Computed values

| Formula | Symmetry | System | Theory | Remark | Result | experimental value |
|---|---|---|---|---|---|---|
| CaGeSeO6 | P312 | - | r2SCAN+rVV10 | - | CBM effective mass 0.57 m_0 | - |
| BeZn3Te4 | P3m1 | - | SevenNet-0 (machine-learned potential) | - | lowest optical phonon frequency at Γ (imaginary shown as negative) 32.86 cm^-1 | - |
| CaB2HfO6 | R-3c | - | DD-PBE0 | - | calculated energy gap 8.47 eV | - |
| MgZn2Cl6 | C2/m | - | PET-OMat-S+D3(BJ) (machine-learned potential) | - | lowest optical phonon frequency at Γ (imaginary shown as negative) 61.76 cm^-1 | - |
| Rb2NbCl6 | Fm-3m | - | LDA | - | V/N 24.8 Å^3/atom | - |
| Ti4Ga3 | P6/mmm | - | HSE06 | - | V/N 15.6 Å^3/atom | - |
| Sr2PtAu | P4/mmm | - | WC | - | density of states N(E) averaged over approximately EF ± 0.2 eV 0.461 states/eV per atom; average vF 6.148 10⁵ m/s | - |
| BaSrZn4O6 | C2/m | - | PBEsol | - | Voigt–Reuss–Hill shear modulus 55.59 GPa; polycrystalline Young's modulus (Hill) 145.6 GPa; maximum zone-centre phonon frequency ω_max of the modelled cell 570.4 cm^-1; formation energy referenced to the Immm phases of SrZn2O3 and BaZn2O3 8.261 meV/atom; VRH Poisson's ratio 0.310; longitudinal wave velocity of the polycrystalline aggregate 5.632 km s⁻¹ | - |
| CoNiSi2 | Pmn21 | - | WC | - | density of states N(E) averaged over approximately EF ± 0.2 eV 0.329 states/eV per atom | - |
| ZrVS4 | P2/m | - | r2SCAN+D3(BJ) | - | ΔHf -1.41 eV atom⁻¹ | - |
| CsRbLi3I5 | Cm | - | WC | - | calculated lowest direct bandgap 3.858 eV | - |
| TaO | R-3m | at 4 GPa | r²SCAN | - | relative change in volume ΔV/V0 -1.413 % | - |
| Ta3WCo2 | Fmm2 | +1.5% equibiaxial strain in (001), other strain components zero | EAM (force field) | - | strain energy per atom 9.029 meV/atom; average in-plane stress (tensile positive) 6.169 GPa | - |
| NbAgCu4 | F-43m | - | SevenNet-0 (machine-learned potential) | - | lowest optical phonon frequency at Γ (imaginary shown as negative) 69.09 cm^-1 | - |
| MoWGe2Si2 | Cmmm | - | PET-OMAD-S (machine-learned potential) | without LO-TO splitting | highest Γ-point phonon frequency 375 cm^-1 | - |
| chalcopyrite CuGaTe2 | - | - | PBEsol | - | single-crystal elastic constant C44 35.50 GPa; VRH Poisson's ratio 0.296; longitudinal wave velocity of the polycrystalline aggregate 3.902 km s⁻¹; shear sound speed (polycrystalline) 2.102 km s⁻¹; Debye temperature ΘD from the average sound velocity 233.5 K | longitudinal speed of sound = 3.98 km/s (roughly, by ultrasonic pulses), transverse speed of sound = 2.115 km/s (polycrystal, ultrasonic pulse-echo), Debye temperature = 226.2 K (extrapolated to 0 K) |
| Sn3HfO8 | P-4m2 | at 2.5 GPa | PBEsol | - | lowest optical phonon frequency at Γ (imaginary shown as negative) 40.87 cm^-1 | - |
| MgAl2GeN4 | I-42m | - | PBEsol | - | Voigt–Reuss–Hill shear modulus 98.64 GPa; polycrystalline Young's modulus (Hill) 250.1 GPa; single-crystal elastic constant C11 262.6 GPa; single-crystal elastic constant C12 129.5 GPa; single-crystal elastic constant C13 149.9 GPa | - |
| B11 TiAg | P4/nmm | - | PBEsol+DMFT | - | largest paramagnetic-state d-shell local moment at long times 0.074 μ_B; highest instantaneous on-site magnetic moment of the d electrons 1.674 μ_B; QP mass enhancement 1.132 | - |
| LuIr2B2N | I4/mmm | - | r²SCAN | - | density of states N(E) averaged over approximately EF ± 0.4 eV 0.181 states/eV per atom; maximum zone-centre phonon frequency ω_max of the modelled cell 1209 cm^-1 | - |
| Mo2TiSi3 | Amm2 | - | rev-vdW-DF2 | - | density of states N(E) averaged over approximately EF ± 0.2 eV 0.166 states/eV per atom | - |
| Mg2Hg2Se3Te | P3m1 | +1% biaxial strain in the (0001) plane | HSEsol | - | calculated lowest direct bandgap 0.786 eV; strain energy per atom 1.535 meV/atom; average in-plane stress (tensile positive) 0.846 GPa | - |
| ScLa2Y | P4/mmm | - | r²SCAN | - | lowest optical phonon frequency at Γ (imaginary shown as negative) -30.67 cm^-1 | - |
| CuZr2N | R-3m | - | r²SCAN | - | crystallographic density Dx 7.033 g/cm3; average nearest-neighbour interatomic distance 2.405 angstrom; lattice parameter a 3.277 angstrom; unit-cell edge length c 19.80 angstrom; average distance from the Cu site to its 12 nearest neighbors 3.023 angstrom | - |